Computed values

ZnTaF₆ (zinc tantalum fluoride) (P312) was studied in DFT-PBEsol, where its C44 equals 32.28 GPa, its VRH Poisson's ratio equals 0.296, its longitudinal sound velocity v_l (polycrystalline) equals 3.518 km s⁻¹, its isotropic aggregate V_S equals 1.892 km s⁻¹ and its θ_D from elastic constants equals 267.8 K.
Within PET-OMAD-S (machine-learned potential), InAlO3 (R-3) is found to have a C44 of 86.94 GPa, a VRH Poisson's ratio of 0.293, a longitudinal sound velocity v_l (polycrystalline) of 7.288 km s⁻¹, an isotropic aggregate V_S of 3.946 km s⁻¹ and a θ_D from elastic constants of 597.4 K.
Within SevenNet-l3i5 (machine-learned potential), the Pd-Ni compound Pd₂Ni (I4/mmm) (under uniaxial strain of +3% in the [001] direction) (remark: doubtful: it relaxed to a cell whose proportions differ from the given one's by over 8%) is found to have a wavenumber of the lowest-lying optical phonon at the Brillouin zone centre (negative if imaginary) of 118.6 cm-1.
FeC₂N₂S₂ (C2/m) was studied in DFT-HSE06 (remark: not the ground state), where its theoretical band gap E_g equals 2.57 eV. Measurements on FeC2N2S2 (C2/m) find a band gap of 3.2 eV (powder, diffuse reflectance).
CaMnSiCO6 (R3) was studied in G0W0+BSE, where its E_B of the lowest-lying direct exciton equals 1.033 eV and its n_BSE(589 nm) equals 1.706.
CsNaOsO₄ (cesium sodium osmium oxide) (I4̄) (-1.5% biaxial strain parallel to (100)) was studied in DFT-PBEsol, where its E_strain equals 1.006 meV/atom and its avg. in-plane stress (+ = tension) equals -0.476 GPa.
Within DFT-r2SCAN, YZr₂N₃ (yttrium zirconium nitride) (I4/mmm) (+0.5% biaxial strain parallel to (001)) (remark: without LO-TO splitting) is found to have a top zone-centre optical mode of 503 cm-1.
Within MACE-MPA-0 (machine-learned potential), the Mo-Mn-Al compound MoMn₂Al (Fm3̄m) is found to have an atomic volume of 12.9 Å3/atom.
Within DFT (LDA), K2MoO2S2 (C2/c) (remark: doubtful: it includes the strain energy of another functional's geometry) is found to have an enthalpy of formation of -1.81 eV/atom.
Within M11, HfPbO₄ (hafnium lead oxide) (I4̄m2) (constrained to the HfSnO₄ lattice) is found to have a theoretical min. direct gap of 9.110 eV.
Within r2SCAN+D3(BJ), HfPt₂SSe₅ (P3m1) is found to have a ρ_calc of 8.293 g/cc, an average nearest-neighbor distance ⟨d_NN⟩ of 2.538 Å, a unit-cell edge length a of 3.695 Å, a lattice constant c of 16.86 Å and a Hf-site bond length averaged over the 6 nearest neighbours of 2.656 Å.
CsKMg2As2 (P4mm) was studied in DFT-PBEsol, where its enthalpy of formation equals -0.67 eV/atom.